DFT results

| Crystal | Space group | System | measured | Theory | Remark | Total magnetic moment per atom [Bohr magnetons per atom] |
|---|---|---|---|---|---|---|
| magnesium europium arsenide Mg2EuAs2 | #164 | -1% biaxial strain in the (0001) plane | - | PBEsol+SOC | - | 1.39 |
| intermetallic TiRuNiZn | #47 | on the lattice of ScRuNiZn | - | LDA | - | 0.00 |
| manganese silver oxide Mn3Ag3O4 | #166 | - | - | GGA-PBEsol | not the ground state | 1.40 |
| titanium iron cobalt silicide TiFeCoSi | #216 | +0.75% biaxial strain in the (001) plane | unstrained TiFeCoSi (F-43m): saturation moment per atom 0.3108 μB (magnetometry) | vdW-DF | - | 0.25 |
| Fe3Ga2Al | P4/mmm | - | - | BEEF-vdW | - | 0.37 |
| intermetallic MnGa4 | #229 | at 4 GPa | - | LDA+SOC | - | 0.00 |
| intermetallic MoCd4 | #229 | - | - | r²SCAN | - | 0.72 |
| manganese chromium telluride MnCr2Te4 | #2 | - | - | HSE | - | 0.00 |